DFT results

BaHfAl<sub>4</sub> in F-43m, #216, Ti at the Hf position, 1 out of 4 by DFT (PBE) => spin polarisation near the Fermi level 6.57 %
Ge<sub>9</sub>Sn<sub>2</sub>C in Cm, #8 by DFT (PBEsol) => calculated band gap 0.00 eV
trigonal Se, neutral interstitial H, 27-atom simulation cell, with respect to the elemental phases by r2SCAN+D4 (remark: doubtful: it includes the strain energy of another functional's geometry) => defect formation energy 1.10 eV
Sc<sub>2</sub>InN<sub>3</sub> in Immm, #71, Ge at the N position (site 1 of 2), 1 out of 15 by r2SCAN+D3(BJ) (remark: doubtful: it includes the strain energy of another functional's geometry) => substitution energy 6.39 eV
BaSr2Ti2SnO9 in P3m1 by DFT (PBE) => volume 13.0 Å³ per atom
Au<sub>3</sub>Ag<sub>2</sub> in Immm, #71, (001) surface, 7.2 Å thin film by EAM (force field) => surface energy 0.90 J/m²
NaLi2Cu3Cl6 in P31m by PET-OMat-S+D3(BJ) (machine-learned potential) => shear modulus (Hill average) 6.22 GPa, Young's modulus (Hill average) 17.73 GPa, highest zone-centre vibration of the computed cell 415.7 cm⁻¹, energy of mixing from LiCuCl2 and NaCuCl2 in the P3m1 structure -8.496 meV/atom
Rb<sub>2</sub>PdC<sub>2</sub> in P-3m1, #164, (11-20) surface, 10.7 Å thin film by r2SCAN meta-GGA => ionization potential 2.26 eV
Ru<sub>2</sub>IrCuAl<sub>4</sub> in Pmmm, #47, neutral antisite Al on the Ir sublattice, supercell of 32 atoms by DFT (PBE) => density of states within about 0.4 eV of the Fermi level 0.324 states/eV per atom
NbPO5 in P4/nmm, neutral O interstitial, 28-atom cell by DFT (PBEsol) => largest shift of a host atom 0.514 Å
ordered Hf<sub>0.6</sub>Zr<sub>0.4</sub>N in R-3m, #166, O at the N position (next to 6 Hf), with 6.67% oxygen by DFT (PBE) => lattice constant a 3.227 Å, lattice constant c 39.55 Å, mean distance from the doped site to its 6 nearest neighbours 2.363 Å, change in volume per atom 0.206 %
ordered ZrSe<sub>1.5</sub>S<sub>0.5</sub> in Cm, #8, sheet, 2 monolayers by PBE+D3(BJ) => hole mass (harmonic mean over directions) 0.187 m_e
PtIn<sub>2</sub>, (111) film, slab thickness of about 15 Å by DFT (PBE) => density of states within about 0.2 eV of the Fermi level 0.393 states/eV per atom
Ca<sub>4</sub>As<sub>2</sub>Se in P-6m2, #187 by DFT (PBE) (remark: doubtful: it includes the strain energy of another functional's geometry) => energy of formation -1.25 eV per atom
Sb<sub>2</sub>S<sub>3</sub> in R-3m, #166 by HSE06@PBE => calculated band gap 0.56 eV [experiment: Sb2S3 (antimonite, Pnma): band gap 1.7 eV]
Sb<sub>2</sub>AsPO<sub>10</sub> in C2, #5 by SevenNet-l3i5 (machine-learned potential) => transverse speed of sound in a polycrystal 3.071 km/s, elastic Debye temperature 428.2 K
BSb, (110) film, ~8 Å thick, outermost Sb replaced by P by HSE06 hybrid DFT => ionization potential 5.23 eV
Zr<sub>4</sub>CuHg in P4/mmm, #123, (101) surface, 6.2 Å thin film by DFT (PBE) => density of states within about 0.2 eV of the Fermi level 1.383 states/eV per atom
Hf<sub>2</sub>S<sub>2</sub>TeSe, sheet by SCAN => ionization potential 5.46 eV
ordered Ge<sub>0.375</sub>Si<sub>0.625</sub> in P3m1, #156, Sb at the Si position (site 1 of 5), doped at 1 in 20, biaxially strained by -3% in the (0001) plane by r2SCAN meta-GGA (remark: doubtful: it includes the strain energy of another functional's geometry) => substitution energy 1.29 eV
AgInSe<sub>2</sub> in P4/nmm, #129, (100) surface, 7.9 Å thin film by PBE+D3(BJ) => calculated smallest direct gap 0.352 eV [experiment: bulk AgInSe2 (I-42d): band gap 1.2 eV]
Ga<sub>4</sub>AlN<sub>3</sub>P<sub>2</sub> in R3m, #160, (11-20) surface, 3.4 Å thin film by MACE-MPA-0 (machine-learned potential) => surface energy 0.52 J/m²
TiSi, (010) film, slab thickness of about 10 Å by DFT-LDA => lattice constant a 3.587 Å, lattice constant b 3.766 Å, mean distance to the nearest neighbour 2.601 Å, height between the outermost atoms 8.187 Å
PbSO3 in P21/m by SevenNet-l3i5 (machine-learned potential) => volume 15.6 Å³ per atom [experiment: volume 14.77 Å³/atom (diffraction)]
W<sub>2</sub>Mo<sub>2</sub>S<sub>3</sub>Se<sub>5</sub> in P3m1, #156 by HSE03 => calculated widest gap near the Fermi level 0.929 eV, calculated gap between filled and empty levels 0.929 eV
Al3InPAs2Sb in Pmm2 by DFT (PBE) => energy of formation -0.35 eV per atom
SrCo<sub>2</sub>As<sub>2</sub> in I4/mmm, #139, (101) surface, 3.8 Å thin film by AM05 => surface energy 1.14 J/m²
Pb2STe in Cm by r2SCAN meta-GGA => mean distance from S to its 6 nearest neighbours 3.048 Å
MgTiO<sub>3</sub>, (0001) film, ~9 Å thick, outermost Mg replaced by Sn by DFT (PBEsol) => electron affinity 3.00 eV
Cr3TaCN3 in P3m1 by r2SCAN meta-GGA => calculated band gap 0.00 eV
CsFe<sub>2</sub>SiAs in I4mm, #107, (100) surface, 5.5 Å thin film by DFT (PBE) => work function 2.25 eV
GaAlO<sub>3</sub> in R32, #155, Zn at the Al position, 1 out of 8 by DFT (PBEsol) => net spin moment of the cell 1 μB, largest spin moment on one atom 0.120 μB